First-principles data

Q: What does revPBE give for the (110) Zn2SO surface (P4/mmm) (9.5 Å film)?
A: The theoretical smallest direct gap is 1.491 eV.

Q: What does PBE give for hafnium diboride (Cmmm)?
A: The density of states within about 0.4 eV of the Fermi level is 0.093 states/eV per atom, the Drude plasma energy (mean over directions) is 4.673 eV and the resistivity times mean free path, ρλ (mean over directions) is 21.88 10⁻¹⁶ Ω m².

Q: What does r²SCAN give for the (001) ordered Sn0.5Ge0.5O2 surface (I41/a) (5.4 Å film)?
A: The surface energy is 0.82 J/m².

Task: estimate the PBEsol result for Bi substituting for Sn (site 2 of 2) in Sn3GeO8 (Immm) (1 in 6).
Answer: lattice constant a 6.355 Å, lattice constant b 6.687 Å, lattice constant c 6.714 Å, mean distance from the doped site to its 6 nearest neighbours 2.166 Å and change in volume per atom 3.280 %

Task: estimate the PET-OMat-S+D3(BJ) (machine-learned potential) result for the (100) orthorhombic magnesium silicon nitride surface (13.2 Å film).
Answer: surface energy 2.34 J/m²

Q: What does PBEsol give for a (10-10) thin film of diniobium carbide (about 11 Å thick, with W for the outermost Nb)?
A: The work function is 4.13 eV.

Task: estimate the r²SCAN+D3(BJ) result for a 2D form of gamma-gallium selenide (3 layers).
Answer: ionization potential 5.56 eV
Experimentally, GaSe (P-6m2) has an ionisation energy of 5.4 eV (ultraviolet photoemission in ultrahigh vacuum).

Task: estimate the PBE result for HfZrNbN3 (P21/m).
Answer: volume 11.6 Å³ per atom

Q: What does SevenNet-0 (machine-learned potential) give for a neutral Al-on-As antisite (site 1 of 3) in Al2Ga2PAs3 (Pm) (32-atom cell, from the pure elements)?
A: The defect formation energy is 1.73 eV.

Q: What does HSE06@PBE give for the (010) Ga2AlAs3 surface (Cmc21) (10.4 Å film)?
A: The electron affinity is 3.54 eV.

Q: What does LAK give for Cr3Si (Pm-3n)?
A: The density of states within about 0.4 eV of the Fermi level is 0.633 states/eV per atom.

Q: What does LDA give for the (110) surface of Ta2NbIr (Fm-3m) (4.5 Å film)?
A: The work function is 4.60 eV.

Task: estimate the PBE+D3(BJ) result for a 2D form of ordered W0.5Mo0.5Se2 (C2/m) (2 layers).
Answer: cleavage energy 0.59 J/m²

Task: estimate the PET-MAD-S 1.6 (machine-learned potential) result for ordered Zr0.5Ti0.5Si0.5Ge0.5 (P21/m).
Answer: volume 16.9 Å³ per atom

Task: estimate the MACE-MPA-0+D3(BJ) (machine-learned potential) result for NaLi2Sb (P63mc).
Answer: shear modulus (Hill average) 20.18 GPa, Young's modulus (Hill average) 49.98 GPa, highest zone-centre vibration of the computed cell 364.2 cm⁻¹, energy of mixing from Na3Sb and Li3Sb in the P63/mmc structure 31.48 meV/atom, Poisson's ratio (Hill average) 0.238 and longitudinal speed of sound in a polycrystal 4.378 km/s

Task: estimate the HSE06 result for the (110) elpasolite Rb2NaCoF6 surface (6.1 Å film).
Answer: net moment 0.40 μB per atom

Task: estimate the LDA result for ordered PbGeS1.5Te1.5 (Cm).
Answer: energy of formation -0.17 eV per atom

Task: estimate the LAK result for a Si_Ge (q = 0) center (next to 4 Si) in ordered Ge1.5Si1.5C (R3m) (32-atom cell, from the pure elements) (remark: doubtful: it includes the strain energy of another functional's geometry).
Answer: defect formation energy -0.46 eV

Task: estimate the r²SCAN result for ordered Mg0.5Zn0.5O (P4/mmm).
Answer: volume 9.5 Å³ per atom

Q: What does PBEsol give for an O_i (q = 0) center in Ni2NH (P-4m2) (32-atom cell, from the pure elements)?
A: The defect formation energy is 3.10 eV.

Q: What does PBE give for the (100) surface of CoAgAl (I4mm) (5.8 Å film)?
A: The mean distance to the nearest neighbour is 2.470 Å, the distance between the film's outermost nuclei is 4.449 Å and the shortest distance between two atoms is 2.335 Å.

Q: What does PBEsol give for TaGeSi (P3212)?
A: The energy of formation is -0.42 eV per atom.

Q: What does r²SCAN give for W substituting for Hf (site 1 of 2) in Hf3TiN4 (Pmmm) (1 in 12)?
A: The lattice constant a is 3.151 Å, the lattice constant b is 4.443 Å, the lattice constant c is 6.283 Å, the mean distance from the doped site to its 6 nearest neighbours is 2.250 Å and the change in volume per atom is -0.821 %.

Task: estimate the PBE result for Ni8MgMn3Sn4 (Pm-3m).
Answer: energy of formation -0.20 eV per atom